{"formula": "Sc3TiAs4", "sg": "Pm-3m", "xc": "r2SCAN+rVV10", "V/N [Å³/atom]": 19.4}
{"formula": "NaPd3H2", "sg": "P-3m1", "xc": "r2SCAN+rVV10", "net spin moment [μB per atom]": 0.00}
{"formula": "YZr4Si3", "sg": "Amm2", "case": "no spin", "xc": "DFT-r2SCAN", "V/N [Å³/atom]": 20.2}
{"formula": "Ag3PS4", "sg": "Pmn2_1", "experimental value": "band gap 2.43 eV (powder, diffuse reflectance)", "xc": "DFT-HSE06", "calculated band gap [eV]": 2.25}
{"formula": "1T-TiTe2", "sg": "P-3m1", "xc": "r2SCAN+D4", "IP of the freestanding monolayer [eV]": 4.93, "vacuum level offset ΔE_vac between the two sides of an isolated layer [eV]": 0.00, "calculated band gap increase from bulk to freestanding monolayer [eV]": 0.00, "net sheet magnetisation of a free-standing layer [μB per nm²]": 0}
{"formula": "MgCu2-type YNi2", "xc": "DFT-r2SCAN", "net spin moment [μB per atom]": 0.00}
{"formula": "KW2P3 (0001) surface", "sg": "P6_3/mmc", "case": "alternate slab termination", "xc": "DFT-PBE", "E_surf [J m-2]": 1.12}
{"formula": "Heusler Ni2ZrGa (331) surface", "case": "nonmagnetic calculation", "xc": "DFT-PBE", "E_surf [J m-2]": 1.73}